{"formula": "rhombohedral BAlN2", "sg": "R3m, rhombohedral", "xc": "r2SCAN+D4", "electron effective mass [mₑ]": 0.42}
{"formula": "cubic zinc selenide", "case": "at 1 GPa", "xc": "PBEsol", "electron effective mass [mₑ]": 0.10, "observed": "ZnSe (zincblende, F-43m) at ambient pressure: electron mass 0.14 m_e (300 K)"}
{"formula": "trigonal lanthanum yttrium oxide", "sg": "P3m1, trigonal", "xc": "PBEsol", "electron effective mass [mₑ]": 0.97}
{"formula": "half-Heusler VCoSn", "xc": "LDA", "electron effective mass [mₑ]": 0.38}
{"formula": "wurtzite zinc oxide", "sg": "P6_3mc, hexagonal", "xc": "RPBE", "electron effective mass [mₑ]": 0.17, "observed": "electron mass 0.24 mₑ"}
{"formula": "tetragonal B3N2As", "sg": "I-4m2, tetragonal", "xc": "GLLB-SC", "remark": "doubtful", "electron effective mass [mₑ]": 0.38}
{"formula": "cooperite (platinum(II) sulfide)", "case": "-2.25% uniaxial strain along [001], other dimensions held", "xc": "revTPSS", "remark": "doubtful", "electron effective mass [mₑ]": 0.31}
{"formula": "trigonal Zr2N2S", "sg": "P-3m1, trigonal", "case": "+2% biaxial strain in the (0001) plane, other dimensions held", "xc": "mBJ", "electron effective mass [mₑ]": 0.48}
{"formula": "tetragonal Ga2AlP2N", "sg": "I-4m2, tetragonal", "xc": "revTPSS", "electron effective mass [mₑ]": 0.16}
{"formula": "GaBP2", "sg": "P-4m2", "xc": "GLLB-SC", "electron effective mass [mₑ]": 0.26}
{"formula": "rock-salt BaS", "sg": "Fm-3m", "case": "+1.5% biaxial strain in the (111) plane", "xc": "PBE", "electron effective mass [mₑ]": 0.43}
{"formula": "rhombohedral B2AsSb", "sg": "R3m, rhombohedral", "xc": "mBJ", "electron effective mass [mₑ]": 0.32}